O3 W1 (P4/nmm, #129), under +2.25% shear between [001] and [100] by PET-MAD-S 1.6 (machine-learned potential) => strain-induced change in total energy 1.222 meV/atom, shear stress 1.232 GPa
Al3 S1 Se3 (R-3m, #166) by DFT-HSE06 => heat of formation -0.84 eV atom⁻¹
Xe (P6₃/mmc, #194), under biaxial strain of -1.2% in the (0001) plane by r²SCAN+D3(BJ) => strain-induced change in total energy 0.431 meV/atom, half-trace of the in-plane stress tensor (compression negative) -0.097 GPa
AlGa2N3 (Cmc21) by DFT-PBEsol => lattice parameter along the a axis 9.471 Å, unit-cell edge length b 5.465 Å, c lattice constant 5.127 Å, density 5.217 g cm⁻³, mean NN distance 1.907 Å, d_min(N–first shell) 1.888 Å
Mo3 Ni1 Rh4 (Cmm2, #35) by DFT-PBEsol => bulk modulus B0 275 GPa
Be2Zn3S3Te2 (R3m) by DD-r²SCANH => calculated direct band gap 1.946 eV
Cr1 Rb1 Se4 Sn1 (P1, #1), 67% unlike-species pairs, P1 ordering by optB88-vdW => highest spin moment of any atom 3.130 μB
Ne (Im-3m, #229) by rVV10 (remark: doubtful: two programs disagree under rVV10) => atomic volume 18.3 Å^3/atom
Br6 Co1 Ru1 (C2/m, #12) by r²SCAN+rVV10 => mean Co-site bond distance (CN = 4) 2.407 Å
Mo5 Ta2 (R-3m, #166), under biaxial strain of -1% in the (10-10) plane by DFT-r2SCAN => atomic volume 16.1 Å^3/atom
Ga2 Mg2 O5 (P6₃/mmc, #194) by DFT-r2SCAN => atomic volume 10.9 Å^3/atom
TiCr5Ga2 (P-4m2) by PET-OMat-S (machine-learned potential) => heat of formation -0.04 eV atom⁻¹
Fe4 Hf3 V1 (P4/mmm, #123) by N12 => atomic volume 14.0 Å^3/atom
Pt4GeTe5 (R-3m) by DFT-r2SCAN => heat of formation -0.16 eV atom⁻¹
YScTaNbO8 (P2), +1% uniaxial strain along [100] by DFT-r2SCAN => strain-induced change in total energy 0.650 meV/atom, uniaxial tensile stress (negative in compression) 1.745 GPa
M-Nb2O5 (I4/mmm), -2% uniaxial strain along [110] by DFT-PBEsol => atomic volume 13.9 Å^3/atom; vs expt.: unstrained Nb2O5 (I4/mmm): volume 14.29 Å³/atom (diffraction)
F6 Mg1 Mn1 Rb2 (P4/mmm, #123), (001) plane strained biaxially by +1.5%, remaining dimensions unchanged by PBEsol+U (remark: not the ground state) => highest spin moment of any atom 4.694 μB
Hg3 Te7 Zn4 (R3m, #160), under biaxial strain of -1.5% in the (0001) plane by BEEF-vdW => strain-induced change in total energy 3.346 meV/atom, half-trace of the in-plane stress tensor (compression negative) -1.038 GPa
Pt2NiAgAl6 (P3m1) by DFT-r2SCAN => DOS near EF (about ±0.2 eV) 0.187 states/eV per atom
Mg2MoInO6 (R3), +1% biaxial strain in the (0001) plane by DFT-r2SCAN => lattice strain Δd/d0 of the (0001) planes -0.803 %
ordered SbAsSe₁.₅Te₁.₅ (R3m, #160) by MACE-MPA-0+D3(BJ) (machine-learned potential) (remark: without LO-TO splitting) => highest-frequency Γ mode without LO–TO splitting 201 cm⁻¹
Ca1 La5 S8 (I-4, #82) by DFT-r2SCAN => stiffness matrix element C33 127.2 GPa, stiffness matrix element C44 30.97 GPa, VRH Poisson's ratio 0.294, polycrystalline P-wave velocity 4.893 km s⁻¹, speed of sound (shear waves, polycrystal) 2.644 km s⁻¹, ΘD (elastic) 305.4 K
Co3 Ni1 Pt1 Ru5 (P4mm, #99) by MACE-MPA-0 (machine-learned potential) => lowest zone-center optical phonon frequency (negative if imaginary) 61.62 cm⁻¹
Cu2 Ga1 Mn1 Se4 (C2, #5) by CHGNet 0.3.0 (machine-learned potential) => E − E(I-42m ordering) 0.208 meV/atom